Within r²SCAN, monoclinic Ag7In(P2O7)4 [C2] (remark: the magnetic order is undecided) is found to have a largest atomic moment of 0.46 μB and a magnetisation of 0.00 T.
Within r²SCAN, rhombohedral Al8C5N [R-3m] is found to have a formation energy of -0.2 eV/atom.
Within r²SCAN+rVV10, rhombohedral CdSnBiAs [R3m] is found to have a formation energy of 0.1 eV/atom.
Within r²SCAN, a neutral iron monovacancy (VFe) in tetragonal MnFePd5Cd [P4/mmm] is found to have a change of the net moment by a vacancy of 4.51 μB.
Within r²SCAN+U, monoclinic LaWO4 [P2/c] is found to have a computed least direct gap of 1.69 eV.
Within r²SCAN, α-NaVO3 [C2/c] is found to have a bulk modulus of 37 GPa.
Within the study of a defect (r²SCAN+rVV10, against HSE06's band edges), interstitial bromine (Br_i) in In2Te5(I) is found to have a defect's formation energy in mid-gap, under the growth that favours it of 1.71 eV and an interstitial's formation energy in mid-gap, from its element of 0.63 eV.
Cs2Sr2(CO3)3 [I213] was studied in r²SCAN+rVV10, where its volume equals 16 Å³/atom.
Within r²SCAN+rVV10, monoclinic CdHCl3 [P21] is found to have a formation energy of -1.1 eV/atom.
Within r²SCAN, tetragonal Ni2MnGa [P4/mmm] is found to have a volume of 12 Å³/atom.
Within r²SCAN, trigonal Ta3C2 [P-3m1] is found to have a formation energy of -0.7 eV/atom.
monoclinic OsSbTe [P21/c] was studied in QSGW, where its computed band gap equals 1.2 eV.
Within r²SCAN, La5Sn2Te2 [Cmce] is found to have a density of 6.58 g/cm³, an energy above competing phases of 38 meV/atom, a cohesive energy of 4.69 eV/atom and a states at Fermi level of 0.75 per eV per atom.
A (10-12)-oriented surface of trigonal HfTiN [P-3m1] was studied in r²SCAN, where its work function equals 4.0 eV.
Within r²SCAN+rVV10, orthorhombic MgTi4N5 [Immm] is found to have a bulk modulus of 273 GPa.
The (100) surface of TiOF [P21/c] was studied in r²SCAN, where its adsorption energy of whole NH3 in r2SCAN equals -1.14 eV.
Within r²SCANh, orthorhombic CaLa11In8Ga12O48 [F222] (remark: the magnetic order is undecided) is found to have a largest atomic moment of 0.11 μB and a magnetisation of 0.01 T.
Zn2Sn3O8 [P4332] was studied in HSE, where its formation energy equals -1.6 eV/atom.
orthorhombic YMoC2 [Pnma] was studied in r²SCAN, where its volume equals 13 Å³/atom.
tetragonal LaVO4 [I41/amd] (no spin) was studied in r²SCAN, where its volume equals 15 Å³/atom. Measurements on LaVO4 (P21/c) find a volume of 13.91 Å³/atom (diffraction).
A (11-20)-oriented surface of rhombohedral Ca4NiO6 [R-3c] (no spin) was studied in r²SCAN, where its ionization potential equals 4.2 eV.
Dy4HgSe2 [R-3m] was studied in r²SCAN+rVV10, where its volume equals 26 Å³/atom.
Cd4ZnTe5 [R3m] was studied in DD-r²SCANH with spin-orbit coupling, where its computed band gap equals 1.5 eV. Experiment gives Cd4ZnTe5 (alloy, F-43m) a band gap of 1.57 eV (300 K, optical transmission cut-on).
Within r²SCAN, the (11-20) surface of Pd3AuGa4 [R3] is found to have a surface energy of 1.1 J/m2.